{"formula": "PdSiS2Te", "sg": "C2/m", "xc": "OFR2", "electron effective mass [mₑ]": 0.41}
{"formula": "InGa6As7", "sg": "No. 160", "xc": "r²SCAN", "electron effective mass [mₑ]": 0.04}
{"formula": "Ac2SiBr2", "sg": "P-3m1", "xc": "rev-vdW-DF2", "electron effective mass [mₑ]": 0.28}
{"formula": "Na2AuGaF6", "sg": "No. 12", "case": "biaxially strained by -0.5% in the (100) plane", "xc": "GGA-PBEsol", "electron effective mass [mₑ]": 0.83}
{"formula": "NaClF", "sg": "No. 139", "case": "biaxially strained by -0.8% in the (110) plane", "xc": "PBEsol+D3(BJ)", "electron effective mass [mₑ]": 0.97}
{"formula": "wurtzite indium monophosphide", "case": "shear strain of +1.5% between the [0001] and [1-100] directions", "xc": "r²SCAN", "electron effective mass [mₑ]": 0.08, "measured": "InP (P63mc): electron mass = 0.078 m_e (nanostructure, along c, magneto-photoluminescence up to 29 T)"}
{"formula": "BeCu2F4", "sg": "I-42m", "xc": "optB88-vdW", "electron effective mass [mₑ]": 0.72}
{"formula": "hafnium(IV) silicate", "sg": "No. 141", "xc": "HSE", "electron effective mass [mₑ]": 3.20}